Ag₂Te₃Mo₃O₁₆ (#5), neutral V(O) (site 6 of 8), supercell of 24 atoms by DFT-HSE06 (remark: doubtful) → computed width of the largest electronic gap close to EF 2.115 eV [experimental value: undoped Ag2Te3Mo3O16 (C2): band gap 2.85 eV]
GaI₂ (gallium diiodide) (#12), neutral Cuᵢ, supercell of 24 atoms by r²SCAN+D3(BJ) → computed width of the largest electronic gap close to EF 0.699 eV, computed electronic gap between occupied and empty levels 0.000 eV
Ag₃PS₄ (silver thiophosphate) (#31), Se(P), 1-in-4 replacement by DFT-HSE06 → computed width of the largest electronic gap close to EF 2.006 eV, computed electronic gap between occupied and empty levels 0.000 eV [experimental value: undoped Ag3PS4 (Pmn21): band gap 2.43 eV (powder, diffuse reflectance)]
MgCdZnO₃ (#10) by DFT-HSE06 → computed width of the largest electronic gap close to EF 2.115 eV, computed electronic gap between occupied and empty levels 2.115 eV
In2Ge2O7 (Fd-3m), Te substituting for Ge, 1 in 8 by DFT-HSE06 → computed width of the largest electronic gap close to EF 2.025 eV, computed electronic gap between occupied and empty levels 2.025 eV [experimental value: undoped In2Ge2O7 (C2/m): band gap 4.43 eV]
As2S2Se, sheet by DFT-HSE06 → computed width of the largest electronic gap close to EF 2.984 eV, computed electronic gap between occupied and empty levels 2.984 eV
SrReO₃ (#12), Sb(Re), 1-in-6 replacement by DD-r²SCANH → computed width of the largest electronic gap close to EF 2.629 eV, computed electronic gap between occupied and empty levels 2.629 eV
alpha-cristobalite silica, Nb(Si), Nb doping level: 6.25% by r²SCAN+D3(BJ) (remark: doubtful: the cells may differ in a second way, such as a distortion that only some of them made, so their differences needn't come from the stated change) → computed width of the largest electronic gap close to EF 4.080 eV, computed electronic gap between occupied and empty levels 1.174 eV [experimental value: undoped SiO2 (amorphous, fused silica): band gap 8.9 eV]
stannite copper zinc germanium sulfide, Cr(Ge), 1-in-5 replacement by DD-r²SCANH → computed width of the largest electronic gap close to EF 1.238 eV, computed electronic gap between occupied and empty levels 1.238 eV, net spin magnetization integrated over the cell 2 μ_B, largest on-site spin moment 2.409 μ_B [experimental value: undoped Cu2ZnGeS4 (stannite, I-42m): band gap 2.25 eV (300 K, direct)]
MgAu₂F₈ (#12), Cl(F) (site 1 of 3), 1-in-24 replacement by DD-r²SCANH → computed width of the largest electronic gap close to EF 5.682 eV, computed electronic gap between occupied and empty levels 5.682 eV
Zn₄SeTe₃ (#156), neutral Te(Se), supercell of 32 atoms by DFT-PBEsol → computed width of the largest electronic gap close to EF 0.781 eV, computed electronic gap between occupied and empty levels 0.781 eV
CsAgPbF₆ (#149) by DFT-HSE06 → computed width of the largest electronic gap close to EF 3.477 eV, computed electronic gap between occupied and empty levels 3.477 eV
BaCa₂As₂O₈ (#148) by DFT-r2SCAN → computed width of the largest electronic gap close to EF 4.712 eV, computed electronic gap between occupied and empty levels 4.712 eV
Na₃WO₄Cl (#129), S(O), 1-in-16 replacement by MS0 → computed width of the largest electronic gap close to EF 4.235 eV, computed electronic gap between occupied and empty levels 4.235 eV
clinopyroxene NaFeGe₂O₆, neutral V(O) (2-fold site), supercell of 40 atoms by DFT-PBEsol (remark: not the ground state) → computed width of the largest electronic gap close to EF 0.315 eV, computed electronic gap between occupied and empty levels 0.315 eV
SrTaF₇ (#11) by DD-r²SCANH → computed width of the largest electronic gap close to EF 11.00 eV, computed electronic gap between occupied and empty levels 11.00 eV
C54 RuAl₂, P(Al), 1-in-32 replacement by DFT-HSE06 → computed width of the largest electronic gap close to EF 0.665 eV, computed electronic gap between occupied and empty levels 0.000 eV [experimental value: undoped RuAl2 (Fddd): band gap 0.3 eV (polycrystal, 95% dense, Arrhenius fit of resistivity above 500 K)]
Ba3In2WO9 (P-3m1), neutral In-on-Ba antisite (site 2 of 2), 45-atom cell by B3LYP → computed width of the largest electronic gap close to EF 1.971 eV, computed electronic gap between occupied and empty levels 1.971 eV, net spin magnetization integrated over the cell 1 μ_B, largest on-site spin moment 0.211 μ_B
SrTaNO2 (P4mm), S substituting for N, 1 in 6 by r²SCAN+rVV10 → computed width of the largest electronic gap close to EF 2.067 eV, computed electronic gap between occupied and empty levels 0.000 eV [experimental value: undoped SrTaNO2 (perovskite, I4/mcm): optical gap 2.1 eV (powder, from absorption onset wavelength, diffuse reflectance)]
MgMoN₂ (#194), Mn(Mg), Mn doping level: 25% by r²SCAN+SOC → computed width of the largest electronic gap close to EF 0.576 eV, computed electronic gap between occupied and empty levels 0.576 eV
Al₃B₂P₄As (#8) by B3LYP → computed width of the largest electronic gap close to EF 2.048 eV, computed electronic gap between occupied and empty levels 2.048 eV
chalcopyrite cadmium silicon arsenide, Mo(Cd), Mo doping level: 10% by DFT-HSE06 → computed width of the largest electronic gap close to EF 1.146 eV, computed electronic gap between occupied and empty levels 1.146 eV [experimental value: undoped CdSiAs2 (I-42d): band gap 1.6 eV]
Sn₂Si₄C₅Ge (#3), neutral Siᵢ, supercell of 24 atoms by DFT-HSE06 → computed width of the largest electronic gap close to EF 0.488 eV, computed electronic gap between occupied and empty levels 0.488 eV
triclinic copper tungstate by N12 (remark: not the ground state) → computed width of the largest electronic gap close to EF 1.474 eV, computed electronic gap between occupied and empty levels 0.018 eV [experimental value: band gap 2.3 eV]
ZnN₆ (#1), Ni(Zn), 1-in-4 replacement by EV93 → computed width of the largest electronic gap close to EF 1.232 eV, computed electronic gap between occupied and empty levels 1.232 eV
ZrTi₂GeO₈ (#21), neutral V(O) (next to 2 Ti and 1 Zr), supercell of 72 atoms by RS-DDH → computed width of the largest electronic gap close to EF 3.126 eV, computed electronic gap between occupied and empty levels 1.392 eV
YInSe₃ (#156), Sb(Se) (next to 1 In), 1-in-27 replacement by r²SCAN+rVV10 → computed width of the largest electronic gap close to EF 0.284 eV, computed electronic gap between occupied and empty levels 0.000 eV
cubic calcium metasilicate perovskite, Y(Ca), Y doping level: 25% by DD-RSH-CAM (remark: doubtful: the cell's symmetry or starting geometry may have kept it from a lower structure) → computed width of the largest electronic gap close to EF 6.363 eV
In4S3Se3 (Cm), P substituting for Se (site 2 of 3), 1 in 9 by DFT-HSE06 (remark: doubtful) → computed width of the largest electronic gap close to EF 1.001 eV
CsKAs₂P (#69), S(As), 1-in-12 replacement by r²SCAN0 (remark: doubtful) → computed width of the largest electronic gap close to EF 1.320 eV
Li₂HgBr₄ (#111) by optB88-vdW → computed width of the largest electronic gap close to EF 2.090 eV, computed electronic gap between occupied and empty levels 2.090 eV
NaBC (P63/mmc) by LAK → computed width of the largest electronic gap close to EF 1.470 eV, computed electronic gap between occupied and empty levels 1.470 eV